GaAl4As5 (space group Cm) (-2% uniaxial strain along [001]) was studied in mBJ (remark: doubtful), where its mean electron effective mass equals 0.36 electron masses.

AuGaNBr (space group R3m) was studied in r²SCAN, where its density of states within about 0.2 eV of the Fermi level equals 0.317 states/eV per atom.

Within LAK, Mn<sub>2</sub>FePd<sub>3</sub> (space group Pmmm) (remark: not the ground state) is found to have a density of states within about 0.2 eV of the Fermi level of 0.422 states/eV per atom, a spin polarisation near the Fermi level of -45.09 % and a largest spin moment on one atom of 4.048 μB.

Within GGA-PBE, spinel MgAl<sub>2</sub>S<sub>4</sub> (+1% biaxial strain in the (001) plane) is found to have a volume of 19.4 Å³ per atom. Experiment gives unstrained MgAl2S4 (Pnma) a volume of 19.10 Å³/atom (diffraction).

TaWC<sub>2</sub> (space group P-3m1) was studied in GGA-PBE (remark: without LO-TO splitting), where its highest zone-center phonon frequency equals 659 cm⁻¹.

CoS (space group P63/mmc) (at 2 GPa) was studied in rSCAN (remark: doubtful), where its mean Fermi velocity equals 3.201 10⁵ m/s.

ordered Cd<sub>0.2</sub>Hg<sub>0.8</sub>Se (space group I-4m2) was studied in PET-MAD-S 1.6 (machine-learned potential), where its formation energy equals -0.36 eV per atom.

AgCu<sub>4</sub>Al<sub>5</sub> (space group C2/m) (+1.2% uniaxial strain along [010]) was studied in GGA-PBE, where its volume equals 15.0 Å³ per atom.

Within GGA-PBEsol, ZnV<sub>2</sub>O<sub>6</sub> (space group C2) (+1.5% biaxial strain in the (001) plane) (remark: doubtful) is found to have a volume of 13.6 Å³ per atom.

Within PET-MAD-S 1.6 (machine-learned potential), In<sub>2</sub>GaP<sub>2</sub>Bi (space group P3m1) (remark: without LO-TO splitting) is found to have a highest zone-center phonon frequency of 337 cm⁻¹.

Within TPSS, ordered Ba<sub>0.5</sub>Sr<sub>0.5</sub>ZrO<sub>3</sub> (space group P4/mmm) (+2.4% uniaxial strain along [001]) is found to have an energy relative to the unstrained cell of 6.879 meV/atom and a uniaxial stress, positive in tension of 6.190 GPa.

An atomically thin sheet of AlN was studied in HSE06@PBE, where its ionization potential equals 6.22 eV.

Within PET-OMat-S (machine-learned potential), RbO<sub>3</sub>Cl (space group R3m) is found to have a volume of 20.1 Å³ per atom. Experimentally, RbO3Cl (R3m) has a volume of 17.51 Å³/atom (diffraction).

CrW<sub>3</sub>C<sub>2</sub>N<sub>2</sub> (space group Fmm2) (-2.4% biaxial strain in the (001) plane) was studied in r²SCAN, where its density of states within about 0.2 eV of the Fermi level equals 0.357 states/eV per atom, its energy relative to the unstrained cell equals 33.98 meV/atom and its mean in-plane stress, positive in tension equals -24.09 GPa.

2H-SnS<sub>2</sub> (+1.5% shear strain between [11-20] and [0001]) was studied in HSE06@PBE (remark: doubtful: the k-points may have missed a band edge, or a crossing of bands), where its theoretical band gap equals 2.06 eV. When unstrained SnS2 (hexagonal, P-3m1) is measured, the band gap is 2.22 eV (300 K).

GaBP<sub>2</sub> (space group R3m) (on the lattice of AlBP2) was studied in DFT-LDA, where its elastic constant C33 equals 281.4 GPa, its elastic constant C44 equals 73.99 GPa, its Poisson's ratio (Hill average) equals 0.203, its longitudinal speed of sound in a polycrystal equals 7.601 km/s, its transverse speed of sound in a polycrystal equals 4.641 km/s and its elastic Debye temperature equals 612.2 K.